{"compound": "Ga2ZnO4", "space_group": "P4_122", "observed": "Ga2ZnO4 (Fd-3m): thermal conductivity 22.1 W/(m K) (single crystal, 295 K, laser flash diffusivity); Ga2ZnO4 (spinel, Fd-3m): thermal conductivity 22.1 W/(m K) (single crystal, 298 K)", "method": "DFT (r2SCAN)", "r2SCAN phonon thermal conductivity in the a direction at 300 K from Boltzmann transport theory [W/(m·K)]": 18.00, "r2SCAN lattice thermal conductivity κL in the b direction at 300 K from the phonon Boltzmann equation [W/(m·K)]": 18.00, "lattice thermal conductivity along [001] at 300 K obtained by solving the BTE with r2SCAN force constants [W/(m·K)]": 19.44, "phonon mean-free-path at a normalised accumulated thermal conductivity of 0.5 at 300 K (Peierls–Boltzmann equation, r²SCAN) [nm]": 259.9, "r2SCAN-BTE orientationally averaged lattice thermal conductivity at 300 K in the isotopically pure limit [W/(m·K)]": 18.71, "proportion of heat-carrying phonon scattering due to four-phonon interactions in an r2SCAN BTE calculation at 300 K [%]": 4.6}
{"compound": "Al4AgNaK2S8", "space_group": "P-1", "system": "(01-1) surface", "method": "r2SCAN+rVV10", "remark": "perhaps lowered by a distortion", "surface energy γ [J/m2]": 0.46}
{"compound": "SnP2O7", "space_group": "P2_1/c", "method": "the Bethe-Salpeter equation (on r2SCAN's bands)", "Bethe-Salpeter binding energy Eb of the first singlet exciton [eV]": 1.222, "splitting between the lowest singlet and the lowest bright exciton [meV]": 465, "energy difference ΔE between the first non-dark singlet state and the lowest singlet state [meV]": 159, "total oscillator strength of the lowest bright exciton [per nm³]": 0.36, "lowest bright exciton oscillator strength for optimally polarised light [per nm³]": 1.1, "exciton singlet–triplet splitting [meV]": 243.8}
{"compound": "GeSiO4", "space_group": "Cmmm", "system": "(010) surface", "method": "DFT (r2SCAN)", "surface energy γ [J/m2]": 1.28}
{"compound": "IrRhPtNiO6", "space_group": "R3", "method": "r2SCAN+U", "remark": "the magnetic order is undecided", "net magnetic moment μ [μB per atom]": 0.20}
{"compound": "RuFeTiSi", "space_group": "F-43m", "system": "(331) surface, spin-unpolarized", "method": "DFT (r2SCAN)", "remark": "may be polar", "surface energy γ [J/m2]": 3.09}
{"compound": "Al2CuSi2As5", "space_group": "C2", "system": "(101) surface", "method": "DFT (r2SCAN)", "surface energy γ [J/m2]": 0.82}
{"compound": "V7Fe9Sb8", "space_group": "F-43m", "method": "DFT (r2SCAN)", "bulk modulus K [GPa]": 81}
{"compound": "MgSc3Zr2N6", "space_group": "C2/m", "system": "spin-orbit: if heavy", "method": "DFT (r2SCAN)", "lowest principal value of ρe-ph at 300 K from r2SCAN with any correction for spin-orbit interaction [micro-ohm cm]": 15.36, "r2SCAN electrical resistivity anisotropy ratio (max/min, including any SOC correction)": 1.12, "Ziman resistivity ρe-ph at T = 77 K (r²SCAN plus SOC correction, if any) [micro-ohm cm]": 0.62, "phonon-limited (1/ρ)(dρ/dT) at T = 300 K [% per K]": 0.517, "Drude momentum relaxation time of electrons at 300 K in r2SCAN, with any spin-orbit coupling correction included [fs]": 17.8, "plasma frequency ωp (r²SCAN, with any spin-orbit correction) [eV]": 4.08}
{"compound": "Na3CaFe2P3O12", "space_group": "Cmcm", "method": "r2SCAN+U, with HSE06's ε∞", "highest phonon frequency at Γ with the non-analytical term correction [1/cm]": 1161}
{"compound": "AgBa2P", "space_group": "Fm-3m", "method": "r2SCAN+rVV10", "mean atomic volume [Å^3/atom]": 30.5}
{"compound": "MgAl2Si2", "space_group": "P-3m1", "system": "(0001) surface", "method": "DFT (r2SCAN)", "surface energy γ [J/m2]": 0.69}
{"compound": "GaZr3O", "space_group": "Cmcm", "method": "DFT (r2SCAN)", "bulk modulus K [GPa]": 153}
{"compound": "Ta3MnFe8Al4", "space_group": "Pm-3m", "system": "(110) surface", "method": "DFT (r2SCAN)", "remark": "may be polar", "surface energy γ [J/m2]": 2.61}
{"compound": "Ga4BeNiNa2As3", "space_group": "R3m", "system": "spin-orbit: if heavy", "method": "DFT (r2SCAN)", "electrical resistivity due to phonon scattering at 300 K along the least resistive direction [micro-ohm cm]": 19.01, "resistivity anisotropy ρ_max/ρ_min": 716.00, "Ziman resistivity ρe-ph at T = 77 K (r²SCAN plus SOC correction, if any) [micro-ohm cm]": 4.43, "(1/ρ)(dρ/dT) of the phonon-limited resistivity at 300 K in r2SCAN with any SOC correction [% per K]": 0.364, "Drude momentum relaxation time of electrons at 300 K in r2SCAN, with any spin-orbit coupling correction included [fs]": 19.6, "plasma frequency ωp (r²SCAN, with any spin-orbit correction) [eV]": 2.96}
{"compound": "AlTlGeSiO6", "space_group": "I4_1/a", "method": "DFT (r2SCAN)", "mean atomic volume [Å^3/atom]": 15.8}
{"compound": "Ba2KSiO4F", "space_group": "I4/mcm", "system": "(112) surface", "method": "DFT (r2SCAN)", "surface energy γ [J/m2]": 0.65}
{"compound": "Mo2CuNaN4", "space_group": "R-3m", "method": "r2SCAN+rVV10", "hyperbolic bandwidth [eV]": 0.35, "chroma C*": 9, "lightness L*": 59, "colour coordinate a*": 7, "b*": -5, "minimum ħω_p over polarizations [eV]": 0.88}
{"compound": "AlFe3", "space_group": "I4/mmm", "observed": "AlFe3 (Fm-3m): band gap 0 eV (metallic, no gap)", "method": "DFT (r2SCAN)", "calculated band-gap energy [eV]": 0.00}
{"compound": "Sn(C2H6)(HF)2F2·2H2O", "space_group": "P1", "method": "r2SCAN+rVV10", "bulk modulus K [GPa]": 11}
{"compound": "AuAgK2S2", "space_group": "C2/m", "method": "r2SCANh", "static k value": 5.7}
{"compound": "alpha-Pt2Si", "system": "(101) surface", "method": "DFT (r2SCAN)", "surface energy γ [J/m2]": 1.41}
{"compound": "In2MgTe4", "space_group": "I-4", "system": "wavelength: 430, thickness: 400, diameter: 20, bias: 0.8, gap: HSE06, bands: semilocal", "method": "AMSET (on r2SCAN's bands)", "photodiode electron mobility μn [cm²/Vs]": 241.6, "μh (photodiode) [cm²/Vs]": 38.1}
{"compound": "CaLaAgSe2S", "space_group": "Pnma", "method": "Meep, on r2SCAN with the gap of HSE06", "polarization extinction ratio (PER) of the wire grid at 248 nm [dB]": 49.1, "248 nm transmittance as a wire-grid polarizer [%]": 42}
{"compound": "TaCuAg2Se4", "space_group": "P-42m", "method": "r2SCAN+rVV10", "ρ [g cm⁻³]": 6.08, "energy above the convex hull of competing phases [meV/atom]": 8, "atomisation energy per atom [eV per atom]": 4.18}
{"compound": "In2GeTe", "space_group": "I-42d", "method": "r2SCAN+rVV10", "mean atomic volume [Å^3/atom]": 32.2}
{"compound": "In3K3Si20", "space_group": "Pm-3n", "method": "DFT (r2SCAN)", "mean atomic volume [Å^3/atom]": 22.7}
{"compound": "chalcopyrite MgSiP2", "method": "r2SCAN+rVV10", "modulus of elasticity in shear [GPa]": 37, "tensile modulus [GPa]": 96}
{"compound": "CeBaAs2", "space_group": "Fd-3m", "method": "DFT (r2SCAN)", "mean atomic volume [Å^3/atom]": 31.1}
{"compound": "Sc3As2Te", "space_group": "P-3m1", "method": "r2SCAN+rVV10", "formation energy [eV per atom]": -1.57}
{"compound": "Cs2Ag2Cu2TaVTe8", "space_group": "P21", "method": "r2SCAN+rVV10", "formation energy [eV per atom]": -0.52}
{"compound": "Zr2Hf2C3Cl2", "space_group": "R-3m", "method": "r2SCAN+D4", "bulk modulus K [GPa]": 75}